## thorium nitride chloride in P4/nmm, tetragonal
hybrid DFT (HSE06) results
calculated least direct gap: 3.96 eV

## Si: silicon with 3 B added and 2 Si removed, in charge state −1, structure 8c7cc3
DFT (r2SCAN) results
energy from the start: -0.88 eV

## CaAl<sub>2</sub>ThO<sub>6</sub> in P2<sub>1</sub>/m, monoclinic
DD-r2SCANH with spin-orbit coupling results
excess of the least direct gap over the band gap by DD-r2SCANH: 0.03 eV

## Al-doped 4H-SiC (10^17.2 cm⁻³) grown at 1200 °C with an anion share of 1
VASP (PBEsol with hybrid band edges) results
remark: an upper limit
log10 of the compensating charge per cm³: 12

## full-Heusler Co<sub>2</sub>FeGe(110) slab
RPBE results
adsorption energy of H by RPBE: -0.56 eV
adsorption energy of N by RPBE: -0.18 eV
adsorption energy of H less that of N by RPBE: -0.37 eV

## LaIrSn in P-62m
DFT (r2SCAN) results
net magnetic moment: 0.0 μB per atom

## ScCu<sub>2</sub>GeSi in P4/nmm, tetragonal
DFT (r2SCAN) results
net magnetic moment: 0.0 μB per atom

## ThP2 in P21/m
r2SCAN+rVV10, harmonic results
lowest optical phonon at Γ (negative if imaginary) by r2SCAN: 66 cm⁻¹
highest phonon at Γ without the LO shift by r2SCAN: 352 cm⁻¹
lowest phonon among the waves that double the cell (negative if imaginary) by r2SCAN: 44 cm⁻¹
most imaginary phonon (negative, or 0 if there is none) by r2SCAN: 0 cm⁻¹
top of the phonon spectrum by r2SCAN: 352 cm⁻¹
mean phonon frequency by r2SCAN: 192 cm⁻¹

## Na<sub>3</sub>WO<sub>4</sub>Br in P6<sub>3</sub>mc, hexagonal
DFT (r2SCAN) results
net magnetic moment: 0.0 μB per atom

## scheelite-type HfSiO4 in I41/a
DFT (r2SCAN) results
volume: 10 Å³ per atom
expt.: HfSiO4 (I41/amd): volume 10.73 Å³/atom (diffraction)

## CuAlSeS in I212121
r2SCAN+rVV10 results
volume: 20 Å³ per atom

## Pt<sub>3</sub>Ge in R-3c, rhombohedral, treated as non-magnetic
r2SCAN+rVV10 results
density: 18.07 g/cm³
cohesive energy: 5.91 eV/atom
states at Fermi level: 0.21 per eV per atom

## Pt<sub>2</sub>ZnGa in P4/mmm, tetragonal
DFT (r2SCAN) results
net magnetic moment: 0.0 μB per atom

## CsSc4Ru2Te in P4/nmm
DFT-PBE results
density: 4.47 g/cm³
energy above competing phases: 103 meV/atom
cohesive energy: 4.73 eV/atom
states at Fermi level: 0.46 per eV per atom

## CsLiIr<sub>4</sub>Si<sub>3</sub> in P4/mmm, tetragonal
DFT-PBE results
formation energy: -0.5 eV per atom

## crystal of GaP grown at anion share 0.7 and a temperature of 600 °C, with magnesium doping of 10^15.5 per cm³
VASP (PBEsol) results
log10 of the holes per cm³: 15.50
log10 of the solubility per cm³: 18.10
supersaturation: -0.654 eV